DFT results

Ti3TaCo8 [R3m] by SevenNet-l3i5 (machine-learned potential) -> lowest ω_opt(Γ) (< 0 if imaginary) 52.66 cm-1
Ge4S2SeTe [Pm] by HSE06 -> calculated band gap 1.06 eV
MgCdZn2O4 [Pm], [001] axis strained uniaxially by -1% by LDA -> maximum first-shell Cd–neighbour separation r_max 2.180 Å, mean ε_trans 0.389 %
rhombohedral Al4C3 [R-3m], +1.5% biaxial strain in the (0001) plane by PET-MAD-S 1.6+D3(BJ) (machine-learned potential) -> V/N 11.7 Å^3/atom; vs lab value: unstrained Al4C3 (R-3m): volume 11.42 Å³/atom (diffraction)
CdInAlO4 [R3m] by PET-OMAD-S (machine-learned potential) -> V/N 12.2 Å^3/atom
CuAu-ordered GaP0.5As0.5 [P-4m2], uniaxial ε_[001] = +1%, ε_⊥ = 0 by mBJ -> calculated band gap 1.96 eV; vs lab value: unstrained GaP0.5As0.5 (alloy, F-43m): band gap 2.0 eV (300 K)
Li2VO3 [Cc] by r²SCAN -> largest local magnetic moment (spin contribution) 0.864 Bohr magnetons
Ta2O5 [Cmmm], [010] axis strained uniaxially by +1.5% by GGA-PBEsol -> hole eff. mass (directional harmonic avg.) 2.216 m₀, strain energy per atom 2.449 meV/atom, σ_uniaxial (tensile > 0) 3.932 GPa
BaHfN2 [R3m], -2.4% (0001) biaxial strain by GGA-PBEsol -> strain component in the direction normal to (0001) 1.237 %
3R-AgNiO2 [R-3m] by PET-OMat-S (machine-learned potential) -> V/N 12.0 Å^3/atom; vs lab value: volume 11.45 Å³/atom (diffraction)
Lu2Ge2O5 [P-3m1] by HSE06@PBE -> calculated band gap 1.63 eV
MgTl2C2 [P-3m1] by revPBE -> enthalpy of formation 1.28 eV atom⁻¹
ZrSi2 [Fddd], -1.5% (001) biaxial strain by GGA-PBEsol -> DOS near E_F (about ±0.2 eV) 0.335 states/eV per atom, strain energy per atom 7.559 meV/atom, average in-plane stress (tensile positive) -5.281 GPa
L12 LaPb3 [Pm-3m], +2% (001) biaxial strain by LDA (remark: doubtful) -> mean carrier speed at the Fermi energy 5.296 10⁵ m/s, strain energy per atom 4.404 meV/atom
ordered PbS0.375Se0.625 [Pm], +0.8% (001) biaxial strain by HSE06 -> calculated minimum direct band gap 0.889 eV
AlTaO4 [I4_1md], -1.5% (001) biaxial strain by HSE06@PBE -> calculated band gap 4.50 eV
Pb4SnS4Se [R3m] by GGA-PBE -> enthalpy of formation -0.52 eV atom⁻¹
NaNiO2 [Cmcm], non-spin-polarized by GGA-PBEsol -> total energy minus that of the run with ferromagnetic starting moments 131.7 meV per Ni atom
Rb2Ca2Cl5Br [Cmmm] by PET-MAD-S 1.6+D3(BJ) (machine-learned potential) -> lowest ω_opt(Γ) (< 0 if imaginary) -73.98 cm-1
In [Fm-3m] by r²SCAN -> V/N 26.4 Å^3/atom; vs lab value: In (I4/mmm): volume 25.49 Å³/atom (diffraction)
ZrSi7C8 [Pm] by GFN1-xTB (tight binding) (remark: doubtful) -> hole eff. mass (directional harmonic avg.) 4.258 m₀
Ga2SeS [R3m] by PBE+D3(BJ) -> V/N 22.8 Å^3/atom
1T-SnSe2 [P-3m1] by PBE+D3(BJ) -> hole eff. mass (directional harmonic avg.) 0.506 m₀
ordered InSb0.25As0.75 [P3m1] by GFN1-xTB (tight binding) -> V/N 29.6 Å^3/atom